Simulation summary

formula & space group & case & measured & method & result \\
\hline
AgLa$_{2}$Sn$_{2}$ & P4/mbm & - & - & DFT (r2SCAN) & cell length a 7.775 angstrom; cell parameter along the c axis 4.835 angstrom; density 7.081 g/cm³; average nearest-neighbor distance 3.064 angstrom; minimum interatomic distance 2.912 angstrom \\
Ge$_{2}$Sc$_{5}$Te$_{2}$ & Cmce & - & - & DFT (r2SCAN) & cell length a 14.30 angstrom; lattice constant b 7.416 angstrom; cell parameter along the c axis 7.430 angstrom \\
Fe$_{2}$PrSi$_{2}$ & I4/mmm & - & a = 4.021, c = 10.026 Å (diffraction) & DFT (PBEsol) & cell length a 3.958 angstrom; cell parameter along the c axis 9.421 angstrom; density 6.947 g/cm³; average nearest-neighbor distance 2.418 angstrom; minimum interatomic distance 2.254 angstrom \\
Co2AlSi2 & P-3m1 & - & - & DFT (r2SCAN) & cell length a 3.891 angstrom; cell parameter along the c axis 4.588 angstrom \\
CoNi$_{2}$Pt$_{3}$ & C2/m & - & - & DFT (PBEsol) & cell length a 13.58 angstrom; lattice constant b 2.671 angstrom; cell parameter along the c axis 4.497 angstrom; density 16.32 g/cm³; average nearest-neighbor distance 2.577 angstrom; cell angle beta (conventional cell) 108.2 ° \\
Ca$_{3}$OSi & Imma & tantalum on the calcium site (Ta$_{Ca}$) (10-fold site), 1 out of 18 & - & DFT (r2SCAN) & cell length a 6.601 angstrom; lattice constant b 9.328 angstrom; cell parameter along the c axis 6.607 angstrom; average distance from the dopant site to its 2 nearest neighbors 2.280 angstrom; change in average atomic volume -1.945 % \\
GeO2 & C2/m & - & GeO2 (rutile, P42/mnm): density 6.286 g/cm³ (293 K, X-ray) & DFT (r2SCAN) & cell length a 13.67 angstrom; lattice constant b 2.876 angstrom; cell parameter along the c axis 4.495 angstrom; density 5.905 g/cm³; average nearest-neighbor distance 1.889 angstrom; cell angle beta (conventional cell) 92.64 ° \\
Bi$_{2}$O$_{2}$Se & I4/mmm & arsenic on the bismuth site (As$_{Bi}$), 1 out of 18 & - & hybrid DFT (HSE06) & cell length a 3.861 angstrom; cell parameter along the c axis 12.41 angstrom; average distance from the dopant site to its 4 nearest neighbors 1.936 angstrom; change in average atomic volume 0.563 % \\
AlNb$_{2}$O$_{8}$Sc & Cm & - & - & DFT (r2SCAN) & cell length a 12.50 angstrom; lattice constant b 3.840 angstrom; cell parameter along the c axis 6.675 angstrom \\
Sb4O5Cl2 & P21/c & Se substituting for Cl, 1 in 8 & - & DFT (r2SCAN) & cell length a 6.412 angstrom; lattice constant b 5.123 angstrom; cell parameter along the c axis 13.46 angstrom; average distance from the impurity site to its closest neighbour 2.825 angstrom; change in average atomic volume -0.492 % \\
O$_{4}$SrW & C2/c & bismuth on the tungsten site (Bi$_{W}$), 1 out of 4 & - & DFT (r2SCAN) & cell length a 7.746 angstrom; lattice constant b 11.79 angstrom; cell parameter along the c axis 5.464 angstrom; average distance from the dopant site to its 4 nearest neighbors 2.004 angstrom; change in average atomic volume 1.127 % \\
9R-BaO$_{3}$Ru & - & fluorine on the oxygen site (F$_{O}$) (site 2 of 2), 1 out of 18 & - & DFT (r2SCAN) & cell length a 5.774 angstrom; cell parameter along the c axis 21.48 angstrom; average distance from the dopant site to its 2 nearest neighbors 2.186 angstrom; change in average atomic volume 0.218 % \\
AsGa$_{4}$NP$_{2}$ & P$\bar{4}$m2 & tin on the phosphorus site (Sn$_{P}$), 1 out of 8 & - & DFT (r2SCAN) & cell length a 3.749 angstrom; cell parameter along the c axis 10.64 angstrom; average distance from the dopant site to its 4 nearest neighbors 2.540 angstrom; change in average atomic volume 2.448 % \\
Hf$_{2}$N$_{2}$O & I4/mmm & phosphorus on the nitrogen site (P$_{N}$), 1 out of 10 & - & DFT (r2SCAN) & cell length a 4.075 angstrom; cell parameter along the c axis 10.82 angstrom; average distance from the dopant site to its 4 nearest neighbors 2.390 angstrom; change in average atomic volume 4.845 % \\
Ba$_{3}$O$_{9}$Ru$_{2}$Zr & P6$_{3}$/mmc & tin on the ruthenium site (Sn$_{Ru}$), 1 out of 4 & - & DFT (r2SCAN) & cell length a 5.838 angstrom; cell parameter along the c axis 14.42 angstrom; average distance from the dopant site to its 6 nearest neighbors 2.061 angstrom; change in average atomic volume 2.273 % \\
AuCrPd$_{2}$ & P4/mmm & platinum on the gold site (Pt$_{Au}$), 1 out of 8 & - & DFT (r2SCAN) & cell length a 3.979 angstrom; cell parameter along the c axis 3.877 angstrom; average distance from the dopant site to its 12 nearest neighbors 2.763 angstrom; change in average atomic volume -0.588 % \\
tetragonal S$_{2}$Si & - & chromium on the silicon site (Cr$_{Si}$), 1 out of 8 & - & DFT (r2SCAN) & cell length a 5.515 angstrom; cell parameter along the c axis 8.887 angstrom; average distance from the dopant site to its 4 nearest neighbors 2.138 angstrom; change in average atomic volume 0.744 % \\
GaOs$_{4}$ & I4/m & - & - & DFT (PBEsol) & cell length a 6.051 angstrom; cell parameter along the c axis 3.825 angstrom; density 19.70 g/cm³; average nearest-neighbor distance 2.662 angstrom; mean nearest-neighbour (NN) distance of osmium for a coordination number of 12 2.704 angstrom \\
Ag2TeI4 & I4/m & S substituting for Te, 1 in 4 & - & hybrid DFT (HSE06) & cell length a 8.196 angstrom; cell parameter along the c axis 7.895 angstrom; average distance from the dopant site to its 4 nearest neighbors 2.704 angstrom; change in average atomic volume -1.943 % \\
CrMg$_{3}$N$_{4}$ & Pmn2$_{1}$ & - & - & hybrid DFT (HSE06) & cell length a 6.536 angstrom; lattice constant b 5.662 angstrom; cell parameter along the c axis 5.144 angstrom \\
Sr2MnZnO2S2 & Cm & Hg substituting for Zn, 1 in 4 & - & DFT (r2SCAN) & cell length a 6.858 angstrom; lattice constant b 3.965 angstrom; cell parameter along the c axis 11.65 angstrom; average distance from the impurity site to its closest neighbour 2.171 angstrom; change in average atomic volume 1.659 % \\
Ag$_{2}$NbPd$_{5}$ & I4/mmm & - & - & DFT (r2SCAN) & cell length a 4.000 angstrom; cell parameter along the c axis 15.68 angstrom \\
C$_{4}$NbZr$_{3}$ & Cmmm & boron on the carbon site (B$_{C}$) (next to 2 Nb and 4 Zr), dopant: B, 4.17% & - & DFT (r2SCAN) & cell length a 6.591 angstrom; lattice constant b 9.304 angstrom; cell parameter along the c axis 3.289 angstrom; average distance from the dopant site to its 6 nearest neighbors 2.357 angstrom; change in average atomic volume 0.443 % \\
K3AlO3 & C2/m & Pb substituting for Al, 1 in 4 & - & hybrid DFT (HSE06) & cell length a 7.061 angstrom; lattice constant b 11.32 angstrom; cell parameter along the c axis 6.574 angstrom; average distance from the dopant site to its 4 nearest neighbors 2.185 angstrom; change in average atomic volume 5.728 % \\